Formula, Symmetry, Case, measured, Method, Remark, Result
CaAl4O7, Pmn2_1, -, -, DFT (r2SCAN), -, frequency of the strongest IR mode 726 cm-1; integrated molar absorption coefficient of the strongest IR band 974 km/mol; total integrated IR intensity 7439 km/mol; highest longitudinal-optic (LO) polar mode frequency 979 cm-1
Ga2SnSe4, Cccm, -, -, r2SCAN+SOC, -, intrinsic S at T = 900 K (DOS scattering model) 268 μV/K
Cd2ZnTe2Se, Cmc21, -, -, r2SCAN+SOC, -, Seebeck coefficient along a at zero doping and T = 600 K -658 μV/K; Seebeck coefficient along a at zero doping and T = 900 K -471 μV/K; Seebeck coefficient along b at zero doping and T = 600 K -750 μV/K; Seebeck coefficient along b at zero doping and T = 900 K -497 μV/K; Seebeck coefficient S_c of the undoped material at 600 K -852 μV/K; Seebeck coefficient S_c of the undoped material at 900 K -553 μV/K
NiCN2, P63/mmc, -, -, DFT (r2SCAN), -, heat of formation 0.04 eV/atom
KGaCr2O8, C2/m, -, -, DFT (r2SCAN), -, average on-site IFC (K) 31 N/m; average on-site IFC (Ga) 249 N/m; average on-site IFC (Cr) 1009 N/m; average on-site IFC (O) 281 N/m
AgCN, R3m, -, "highest zone-centre phonon = 2164 cm⁻¹ (powder, infrared spectroscopy)", r2SCAN+rVV10, without LO-TO splitting, highest-frequency Γ mode without LO–TO splitting 2211 cm-1
AgBiF4, P4/mmm, negative charge carriers (e⁻), -, r2SCAN+SOC, -, thermopower S with 1e+18 carriers/cm³ at room temperature -423 μV/K; thermopower S with 1e+19 carriers/cm³ at room temperature -231 μV/K; thermopower S with 1e+20 carriers/cm³ at room temperature -79 μV/K
CsGa3S5, P2_1/c, 600 K, -, r2SCAN+rVV10, -, 50% thermal conductivity accumulation frequency at 100 nm grain size 30 cm-1; 90% thermal conductivity accumulation frequency at 100 nm grain size 146 cm-1
BeSnSb2, I-42d, negative charge carriers (e⁻), -, HSE06+SOC, -, thermopower S with 1e+18 carriers/cm³ at 600 K -303 μV/K; thermopower S with 1e+19 carriers/cm³ at 600 K -307 μV/K; thermopower S with 1e+20 carriers/cm³ at 600 K -142 μV/K; thermopower S with 1e+21 carriers/cm³ at 600 K -66 μV/K
Ba2YGaTe5, Cmc2_1, -, -, HSE06+SOC, -, intrinsic S at T = 600 K (DOS scattering model) -505 μV/K; intrinsic S at T = 900 K (DOS scattering model) -382 μV/K
Sr2MnSbO6, I4/m, at 600 K, -, r2SCAN+U, -, lattice thermal conductivity along the a axis within a single 100 nm grain 2.1 W/(m·K); κ_L ∥ b (within one 100 nm grain) 2.1 W/(m·K); κ_L along c in a single 100 nm grain 2.0 W/(m·K)
quartz (SiO2), P3_221, negative charge carriers (e⁻), -, PBEsol on HSE06 bands, -, μ_drift (300 K) 130 cm² V⁻¹ s⁻¹; weighted carrier mobility at room temperature 46 cm² V⁻¹ s⁻¹; diffusion constant at room temperature 3.4 cm²/s; momentum scattering time (300 K) 38 fs; acoustic-phonon resistivity share ρ_ac/ρ to the nearest 5% 5; 300 K effective mass for conductivity calculations 0.50 m_0